Simulation summary

Q: What does DFT (PBEsol) give for AlZn2SbSO5 in P1 (remark: doubtful)?
A: The low-frequency dielectric constant is 16.

Q: What does HSE06 hybrid DFT give for Pb3ZnSTe3 in R3m (in the unit cell of Pb3CdSTe3) (remark: doubtful: the cells may differ in a second way, such as a distortion that only some of them made, so their differences needn't come from the stated change)?
A: The calculated direct band gap is 1.065 eV.

Task: estimate the HSE06+D3(BJ) result for LiH4WNS4 in I-4 (remark: without LO-TO splitting).
Answer: ω_max(Γ) 3415 cm^-1

Experimentally, CO2 (Pa-3) has a volume of 14.82 Å³/atom (150 K, diffraction).
Task: estimate the DFT-LDA result for CO2 in P42/mnm.
Answer: volume per atom 12 Å3/atom

Task: estimate the OFR2 result for W8Pd in I4/mmm.
Answer: volume per atom 16 Å3/atom

Task: estimate the rev-vdW-DF2 result for FeCoTe2 in P-3m1 (remark: doubtful: it includes the strain energy of another functional's geometry).
Answer: energy relative to the composition-weighted average of CoTe and FeTe in their P63/mmc forms -0.643 meV per atom

Task: estimate the DFT (PBEsol) result for AlInF4 in C2/c.
Answer: E_f -2.9 eV per atom

Task: estimate the vdW-DF3-opt2 result for CaPtSn in P4/nmm.
Answer: volume per atom 24 Å3/atom

Task: estimate the MVS result for BeCuF4 in P21/c.
Answer: net magnetic moment μ 0.2 μ_B/atom

Task: estimate the PET-MAD-S 1.6 (machine-learned potential) result for Ag4Au2TaNbSe4S4 in Pmm2.
Answer: isotropic aggregate VS 1.532 km s⁻¹ and ΘD (elastic) 166.8 K

Task: estimate the HSE06 hybrid DFT result for Pb2HgS2Se in P-3m1.
Answer: calculated direct band gap 1.125 eV and harmonic mean of the directional hole effective masses 0.540 m0

Experiment gives unstrained AgAlO2 (P63/mmc) a volume of 11.09 Å³/atom (diffraction).
Q: What does r2SCAN meta-GGA give for AgAlO2 in P63/mmc (biaxial ε∥ = -1.5%, (11-20) plane)?
A: The volume per atom is 11 Å3/atom.

Q: What does rVV10 give for Ti2BC in Amm2?
A: The volume per atom is 10 Å3/atom.

Task: estimate the r2SCAN meta-GGA result for Mg3Cd2HgS6 in P3m1 (remark: without LO-TO splitting).
Answer: ω_max(Γ) 393 cm^-1

Q: What does HSE06 hybrid DFT give for Ti4Fe in I4/m (+1.6% biaxial strain in the (001) plane)?
A: The calculated VBM–CBM gap is 0.0 eV.

As measured, Ag2Se (P212121) has a Debye temperature of 141 K (298 K).
Task: estimate the DFT (PBEsol) result for Ag2Se in Cmcm.
Answer: ΘD (elastic) 136.0 K

In experiments on AgAlS2 (P3m1), the volume is 18.14 Å³/atom (diffraction).
Q: What does DFT (PBEsol) give for AgAlS2 in Pna21?
A: The volume per atom is 21 Å3/atom.

Task: estimate the HSE06 hybrid DFT result for Pd3Al in I4/mcm.
Answer: volume per atom 15 Å3/atom

Task: estimate the r2SCAN+rVV10 result for TaNbTiSnS8 in P-1.
Answer: electronic density of states near the Fermi level (within about 0.4 eV) 0.414 states/eV per atom

Task: estimate the DFT (PBEsol) result for LaPdIn2Si in Imm2.
Answer: E_f -0.6 eV per atom

Task: estimate the r2SCAN meta-GGA result for MgZn3Se2Te2 in P3m1 (at p = 2 GPa).
Answer: lowest zone-centre optic mode frequency (negative when imaginary) 28.90 cm^-1

Task: estimate the PET-OMat-S (machine-learned potential) result for Sn2Si8GeC in Cm.
Answer: bulk modulus B0 80 GPa

Task: estimate the HSE06 hybrid DFT result for half-Heusler NbRuSb in F-43m.
Answer: calculated VBM–CBM gap 1.0 eV

Q: What does HSE06 hybrid DFT give for FrIrF6 in R-3?
A: The E_f is -2.0 eV per atom.

Q: What does DFT (PBEsol) give for YCuOS in P4/nmm?
A: The E_f is -2.1 eV per atom.

Q: What does PET-OMat-S (machine-learned potential) give for NbPt in Pmma (shear strain of +3.6% between the [010] and [001] directions) (remark: without LO-TO splitting)?
A: The ω_max(Γ) is 197 cm^-1.

Task: estimate the HSEsol result for Cu2AlBSe4 in I-4 (-3% uniaxial deformation along [001]).
Answer: lowest zone-centre optic mode frequency (negative when imaginary) 65.11 cm^-1

Task: estimate the vdW-DF result for Ba2Te2SeS in P1 ((001)-plane biaxial strain: +2.4%, cell clamped out of plane).
Answer: strain energy per atom 8.621 meV per atom and mean in-plane stress σ∥ (positive = tensile) 1.370 GPa

Q: What does HSE12 give for elpasolite Cs2KCuF6 (biaxial ε∥ = -2.4%, (111) plane)?
A: The highest spin magnetic moment among all atomic sites is 1.353 μB, the strain energy per atom is 4.104 meV per atom and the mean in-plane stress σ∥ (positive = tensile) is -1.542 GPa.

Task: estimate the r2SCAN meta-GGA result for PbCu2SiSe2Te2 in C2.
Answer: E_f -0.2 eV per atom

Task: estimate the r2SCAN+rVV10 result for Cd5SSe3Te in R3m.
Answer: volume per atom 29 Å3/atom

Task: estimate the r2SCAN meta-GGA result for CoIr3Sb4TeSe3 in R3.
Answer: harmonic mean of the directional hole effective masses 0.422 m0, frequency of the highest optical mode at Γ in the computed cell 243.1 cm^-1 and energy relative to the composition-weighted average of Ir4Sb4TeSe3 and Co4Sb4TeSe3 in their R3 forms 16.16 meV per atom